DFT results

compound & symmetry & case & experimental value & theory & remark & result \\
\hline
hexagonal Al$_3$Pt & P6$_3$/mmc, #194 & - & - & PET-OMat-S (machine-learned potential) & - & volume 16 Å³ per atom \\
Ag5BrI4 & I4/mmm & - & - & GGA-PBEsol & - & hole mass (harmonic mean over directions) 0.451 m_e; shear modulus (Hill average) 13.38 GPa; Young's modulus (Hill average) 36.69 GPa; elastic constant C11 64.20 GPa; elastic constant C12 43.31 GPa \\
W2O2I3Br5 & P1 & - & - & r2SCAN+rVV10 & - & mean electron mass 0.59 electron masses \\
trigonal ordered Cd$_{0.75}$Zn$_{0.25}$S$_{0.75}$Te$_{0.25}$ & P3m1, #156 & - & - & r²SCAN & without LO-TO splitting & top optical phonon 319 cm⁻¹ \\
AgCd2InSe4 & Cm & - & - & r2SCAN+D3(BJ)-ATM & doubtful: the gap is so narrow that the bands may be inverted & hole mass (harmonic mean over directions) 0.155 m_e \\
orthorhombic Ga$_2$Ni$_3$Y & Cmmm, #65 & - & - & HSE06 & doubtful: it includes the strain energy of another functional's geometry & energy of formation -0.5 eV per atom \\
VMo5Al2 & P-4m2 & - & - & r²SCAN & - & density of states within about 0.2 eV of the Fermi level 0.325 states/eV per atom \\
orthorhombic AuMoTa & Cmmm, #65 & - & - & vdW-DF-cx & - & density of states within about 0.4 eV of the Fermi level 0.670 states/eV per atom \\
antiperovskite AlTi$_3$C & - & - & bulk modulus = 140.4 GPa (powder) & r²SCAN & - & bulk modulus 162 GPa \\
trigonal ordered K$_{0.5}$Na$_{0.5}$CuSe & P$\bar{3}$m1, #164 & (0001) biaxial strain, ε = -1% & - & HSE06 & - & strain normal to the (0001) plane 0.704 % \\
ZrCu2Ni2Ga & Imm2 & +1% biaxial strain in the (001) plane, other dimensions held & - & PET-OMat-S (machine-learned potential) & - & lowest optical phonon at the zone centre (negative if imaginary) 51.76 cm⁻¹ \\
tetragonal Mg$_2$SrPAs & I4mm, #107 & - & - & GGA-PBEsol & - & shear modulus (Hill average) 12.19 GPa; Young's modulus (Hill average) 33.64 GPa; elastic constant C11 112.6 GPa; elastic constant C12 13.83 GPa; elastic constant C13 23.05 GPa \\
tetragonal Ru$_2$BaBGe$_2$ & P4/mmm, #123 & - & - & r²SCAN & - & density of states within about 0.2 eV of the Fermi level 0.272 states/eV per atom; Drude plasma energy (mean over directions) 3.457 eV; Drude plasma energy (in the basal plane) 3.766 eV; Drude plasma energy (along c) 2.737 eV; resistivity times mean free path, ρλ (mean over directions) 23.69 10⁻¹⁶ Ω m²; resistivity times mean free path, ρλ (in the basal plane) 20.06 10⁻¹⁶ Ω m² \\
InGa2P2As & I-4m2 & at 0.5 GPa & - & GGA-PBEsol & without LO-TO splitting & top optical phonon 350 cm⁻¹ \\
ScZrRuCo & P4mm & +2.4% biaxial strain in the (100) plane & - & PET-OMat-S (machine-learned potential) & without LO-TO splitting & top optical phonon 275 cm⁻¹ \\
hexagonal ZnTe & P6$_3$mc, #186 & under uniaxial strain of +4.5% in the [0001] direction, other dimensions fixed & - & r²SCAN & - & mean distance to the nearest neighbour 2.673 Å; shortest distance from Te to its first shell of neighbours 2.673 Å; longest distance from Te to its first shell of neighbours 2.737 Å \\